Compound, Symmetry, Case, Theory, Remark, Result, measured
thortveitite-type YPS, -, "Sr incorporated on the Y sublattice (Sr_Y), 1-in-6 replacement", DFT-LDA, -, calculated widest gap near the Fermi level 4.624 eV; calculated gap between filled and empty levels 0.000 eV, -
tetragonal RhNi4Al5, "P4/mmm, no. 123", "(110)-oriented surface, 8.2 Å slab", HSE03, -, calculated band gap 0.00 eV, -
monoclinic ordered Hf0.75Ti0.25N, "C2/m, no. 12", "neutral N vacancy (V_N) (site 4 of 5), 48-atom cell, μ_i = μ_i(pure element)", GGA-PBEsol, -, formation energy 3.25 eV, -
cubic MgYCo4, "F-43m, no. 216", -, DFT-LDA, -, density of states within about 0.4 eV of the Fermi level 1.298 states/eV per atom; spin polarisation near the Fermi level -55.30 %; largest spin moment on one atom 1.210 μB, "ordered moment 1 μB (for Co, spontaneous magnetization per Co atom)"
monoclinic Sr2Bi2O5, "P2_1/m, no. 11", "Ge incorporated on the Bi sublattice (Ge_Bi) (site 2 of 2), 1-in-8 replacement", MACE-MPA-0+D3(BJ) (machine-learned potential), -, substitution energy -0.59 eV, -
tetragonal Ag5InSn, "P4/mmm, no. 123", "Ge incorporated on the Sn sublattice (Ge_Sn), 1-in-4 replacement", r²SCAN, doubtful, substitution energy 0.36 eV, -
orthorhombic V5Ni, "Cmmm, no. 65", -, GGA-PBEsol, -, bulk modulus 206 GPa, -
tetragonal ZrCuAl2, "P4/mmm, no. 123", "Ga incorporated on the Al sublattice (Ga_Al), 1-in-16 replacement", HSE, doubtful: it includes the strain energy of another functional's geometry, substitution energy -0.10 eV, -
hexagonal HfZr2N3, "P-6m2, no. 187", "neutral Zr vacancy (V_Zr) (site 3 of 3), 48-atom cell, μ_i = μ_i(pure element)", r²SCAN, doubtful, formation energy 4.05 eV, -
orthorhombic Pd3Ni4Ge4, "Imm2, no. 44", -, r²SCAN, -, lattice constant a 3.805 Å; lattice constant b 10.84 Å; lattice constant c 7.158 Å, -
orthorhombic dibarium silicate, "Pnma, no. 62", "Lu incorporated on the Ba sublattice (Lu_Ba) (7-fold site), 1-in-8 replacement", SOGGA11, doubtful: it includes the strain energy of another functional's geometry, substitution energy 1.78 eV, -
Pb4GeSe5, I4, -, SOGGA, -, electron effective mass 0.38 electron masses, -